Computed values

According to r2SCAN, Cu<sub>3</sub>AgP<sub>8</sub> (P1, no. 1) has a formation energy from the elements of -0.13 eV atom⁻¹.
According to r2SCAN, Cu<sub>3</sub>GaTe<sub>4</sub> (Pmn2<sub>1</sub>, no. 31) has a formation energy from the elements of -0.20 eV atom⁻¹.
According to HSE06, CsInWO4BrCl (Cmce) has a formation energy from the elements of -1.91 eV atom⁻¹.
At the r2SCAN level, Na<sub>2</sub>Sn<sub>2</sub>S<sub>3</sub> (Cm, no. 8) shows a formation energy from the elements of -0.89 eV atom⁻¹.
According to r2SCAN, RuRh<sub>3</sub>Be<sub>16</sub>Al<sub>4</sub> (P-43m, no. 215) has a formation energy from the elements of -0.55 eV atom⁻¹.
At the r2SCAN level, YPdGa<sub>2</sub> (Cmcm, no. 63) shows a formation energy from the elements of -0.86 eV atom⁻¹.
According to r2SCAN, tellurium dioxide (Fm-3m, no. 225) has a formation energy from the elements of -0.62 eV atom⁻¹. As measured, TeO2 (P43212) has a formation enthalpy of -322.7 kJ/mol (298.15 K).
At the r2SCAN level, TlAu<sub>3</sub>S<sub>2</sub> (Ima2, no. 46) shows a formation energy from the elements of -0.26 eV atom⁻¹.
At the r2SCAN level, CuZn2AlS4 (I-4) shows a formation energy from the elements of -0.98 eV atom⁻¹.
At the r²SCAN+rVV10 level, Ga<sub>2</sub>SiPo (I-42d, no. 122) shows a formation energy from the elements of -0.07 eV atom⁻¹.
At the PBEsol level, Th<sub>5</sub>In<sub>3</sub>B (P6<sub>3</sub>/mcm, no. 193) shows a formation energy from the elements of -0.26 eV atom⁻¹.
According to r2SCAN, CeFeCoNi3 (P-6m2) has a formation energy from the elements of -0.14 eV atom⁻¹.
According to HSE06+D3, RuCO<sub>3</sub> (R-3c, no. 167) has a formation energy from the elements of -1.05 eV atom⁻¹.
At the SCAN level, BaLaIr2Si6 (P4mm) shows a formation energy from the elements of -0.76 eV atom⁻¹.
According to r2SCAN, KCaCdAlS<sub>4</sub> (Pc, no. 7) has a formation energy from the elements of -1.48 eV atom⁻¹.
According to r2SCAN, B2 PdIn has a formation energy from the elements of -0.56 eV atom⁻¹. Experiment gives it a formation enthalpy of -122.8 kJ/mol, or -0.6364 eV/atom (powder, 320 K, liquid-tin solution calorimetry).
According to r2SCAN, La2Sc2Sb3Te (R-3m) has a formation energy from the elements of -1.39 eV atom⁻¹.
At the HSE06+D3 level, Bi2Sn2TeS4 (P-3m1) shows a formation energy from the elements of -0.37 eV atom⁻¹.
According to r²SCAN+rVV10, CuBe<sub>2</sub>BS<sub>4</sub> (I-42m, no. 121) has a formation energy from the elements of -0.85 eV atom⁻¹.
At the r2SCAN level, Co<sub>4</sub>Be<sub>3</sub>Al (Im-3m, no. 229) shows a formation energy from the elements of -0.20 eV atom⁻¹.
According to r2SCAN, BaMg<sub>6</sub>Si<sub>2</sub>As<sub>2</sub> (I4/mmm, no. 139) has a formation energy from the elements of -0.62 eV atom⁻¹.
According to r²SCAN+rVV10, Tl<sub>2</sub>GeTe<sub>4</sub> (Pnma, no. 62) has a formation energy from the elements of -0.18 eV atom⁻¹.
At the r²SCAN+rVV10 level, NaSc(SeO3)2 (P-3) shows a formation energy from the elements of -1.82 eV atom⁻¹.
At the r2SCAN level, Pb<sub>2</sub>Re<sub>2</sub>O<sub>9</sub> (P-1, no. 2) shows a formation energy from the elements of -1.66 eV atom⁻¹.